* RuZrNbN2 (R3m), -2% uniaxial strain parallel to [0001]: TM average DOS within approximately ±0.2 eV of the Fermi level 0.589 states/eV per atom
* PdNiAu6 (I4/mmm), +2% isotropic strain within the (001) plane: AM05 average DOS within approximately ±0.2 eV of the Fermi level 0.456 states/eV per atom
* PbHg4S5 (I4/mmm), at 2 GPa: GAM average DOS within approximately ±0.2 eV of the Fermi level 0.247 states/eV per atom
* ZrCuGa (P6_3/mmc): optB88-vdW average DOS within approximately ±0.2 eV of the Fermi level 0.812 states/eV per atom
* B1 neptunium monoselenide: HSE06 average DOS within approximately ±0.2 eV of the Fermi level 1.134 states/eV per atom, DOS spin polarization near E_F 69.57 %, highest spin magnetic moment among all atomic sites 3.762 Bohr magnetons [measured: ordered moment 1.3 μB (for Np)]
* Ru9Pt (P-6m2), at 2.5 GPa: LAK average DOS within approximately ±0.2 eV of the Fermi level 0.842 states/eV per atom
* Ir7Ga3 (C2/m): GAM average DOS within approximately ±0.2 eV of the Fermi level 1.010 states/eV per atom
* YMn2Sn2 (I4/mmm): GGA-PBEsol (remark: not the ground state) average DOS within approximately ±0.2 eV of the Fermi level 0.674 states/eV per atom, DOS spin polarization near E_F -23.36 %, highest spin magnetic moment among all atomic sites 2.452 Bohr magnetons
* SrPtCuZn (R3m): GGA-PBEsol average DOS within approximately ±0.2 eV of the Fermi level 0.361 states/eV per atom, mean Fermi velocity ⟨v_F⟩ 6.156 10⁵ m/s, polycrystalline shear modulus in the Voigt-Reuss-Hill approximation 28.13 GPa, Hill-averaged Young's modulus 73.69 GPa, C11 145.6 GPa, C12 67.01 GPa
* Ti3NbSi2 (Fmm2), on the lattice of ZrTi3Si2: LDA average DOS within approximately ±0.2 eV of the Fermi level 0.624 states/eV per atom
* V4CrCo3 (P4/mmm), -1% isotropic strain within the (001) plane: GGA-PBEsol average DOS within approximately ±0.2 eV of the Fermi level 1.010 states/eV per atom, DOS spin polarization near E_F 50.39 %, highest spin magnetic moment among all atomic sites 1.191 Bohr magnetons, total energy per atom referenced to zero strain 2.447 meV/atom, average of the two in-plane principal stresses (tension taken as positive) -3.096 GPa
* PdSn6 (P4/mmm): LDA (remark: doubtful) average DOS within approximately ±0.2 eV of the Fermi level 0.395 states/eV per atom
* TiSn2S6 (R-3): rVV10 average DOS within approximately ±0.2 eV of the Fermi level 0.208 states/eV per atom, polycrystalline shear modulus in the Voigt-Reuss-Hill approximation 18.62 GPa, Hill-averaged Young's modulus 47.87 GPa, C11 107.5 GPa, C12 36.10 GPa, C13 19.83 GPa
* Cu3AsSe4 (P-43m), -2% uniaxial strain along [001]: GGA-PBEsol average DOS within approximately ±0.2 eV of the Fermi level 0.414 states/eV per atom, total energy per atom referenced to zero strain 1.019 meV/atom, σ_uniaxial (tensile > 0) -0.752 GPa
* VPtSe3Te (Cm): rev-vdW-DF2 average DOS within approximately ±0.2 eV of the Fermi level 0.490 states/eV per atom, DOS spin polarization near E_F 51.44 %, highest spin magnetic moment among all atomic sites 0.975 Bohr magnetons
* Ag2NiSn (P4/nmm): LDA average DOS within approximately ±0.2 eV of the Fermi level 0.458 states/eV per atom
* NiAuIn4 (P4/mmm): TM average DOS within approximately ±0.2 eV of the Fermi level 0.352 states/eV per atom
* ZrPt2Cu (I4/mmm): MS0 average DOS within approximately ±0.2 eV of the Fermi level 0.376 states/eV per atom, mean Fermi velocity ⟨v_F⟩ 5.877 10⁵ m/s
* V3Pd2Pt (P4/mmm): TPSS average DOS within approximately ±0.2 eV of the Fermi level 0.866 states/eV per atom
* La4Ru4AlGa (C2), +2.4% isotropic strain within the (100) plane: GGA-PBEsol average DOS within approximately ±0.2 eV of the Fermi level 0.569 states/eV per atom, total energy per atom referenced to zero strain 6.710 meV/atom, average of the two in-plane principal stresses (tension taken as positive) 2.208 GPa
* Ta4Ni3 (P6/mmm): BEEF-vdW average DOS within approximately ±0.2 eV of the Fermi level 0.952 states/eV per atom
* CoAg3Al3 (R3m): GGA-PBEsol average DOS within approximately ±0.2 eV of the Fermi level 0.502 states/eV per atom, highest spin magnetic moment among all atomic sites 0.904 Bohr magnetons
* Ta3Al4 (Immm): MS-PBEl average DOS within approximately ±0.2 eV of the Fermi level 0.508 states/eV per atom
* MnS2 (P63mc), -3.6% biaxial strain in the (0001) plane: r²SCAN+rVV10 average DOS within approximately ±0.2 eV of the Fermi level 0.158 states/eV per atom, DOS spin polarization near E_F -17.83 %, highest spin magnetic moment among all atomic sites 3.019 Bohr magnetons, average of the two in-plane principal stresses (tension taken as positive) -6.032 GPa [measured: unstrained MnS2 (Pa-3): ordered moment 5 μB (for Mn, 4.2 K)]